{"compound": "WMo3Se5Te3", "space_group": "P3m1", "method": "rev-vdW-DF2", "computed band gap [eV]": 0.5}
{"compound": "Pb3Hf2SnO9", "space_group": "Pm", "system": "constrained to the Pb3Ti2SnO9 lattice", "method": "DFT-HSE06", "computed band gap [eV]": 3.7}
{"compound": "NbMoCo10", "space_group": "R-3", "method": "PW91", "computed band gap [eV]": 0.0}
{"compound": "W3Mo", "space_group": "R-3m", "system": "(11-20) in-plane biaxial strain of +1.2%", "method": "DFT-PBE", "computed band gap [eV]": 0.0}
{"compound": "Sn2SeTe3", "system": "sheet", "method": "PW91", "computed band gap [eV]": 0.6}
{"compound": "IGZO (InGaZnO4)", "space_group": "R3m", "system": "(0001) in-plane biaxial strain of +0.8%", "method": "DFT-HSE06", "computed band gap [eV]": 2.8, "experiment": "unstrained InGaZnO4 (R-3m): band gap 3.5 eV (single crystal)"}
{"compound": "Sr2TiRuO6", "space_group": "P4/mmm", "method": "DFT-r2SCAN", "computed band gap [eV]": 0.0}
{"compound": "Pb2SeTe", "space_group": "P4mm", "system": "under uniaxial strain of +1% in the [001] direction", "method": "HSE06@PBE", "computed band gap [eV]": 0.8, "experiment": "unstrained PbSe0.5Te0.5 (alloy, Fm-3m): band gap 0.3 eV (300 K, optical gap)"}
{"compound": "marcasite FeS2", "space_group": "Pnnm", "system": "+1.6% uniaxial strain along [001]", "method": "GW (G0W0 from PBE)", "computed band gap [eV]": 0.6}
{"compound": "NaBi2", "space_group": "Fd-3m", "method": "revPBE+D3(BJ)", "computed band gap [eV]": 0.0}
{"compound": "cubic barium zirconate", "space_group": "Pm-3m", "system": "under uniaxial strain of +2.4% in the [001] direction", "method": "GW (G0W0 from LDA)", "computed band gap [eV]": 4.7, "experiment": "unstrained BaZrO3 (cubic perovskite, Pm-3m): band gap 5.3 eV"}
{"compound": "AgIn", "space_group": "P3m1", "system": "(0001) in-plane biaxial strain of +2.4%", "method": "DFT-PBEsol", "computed band gap [eV]": 0.0}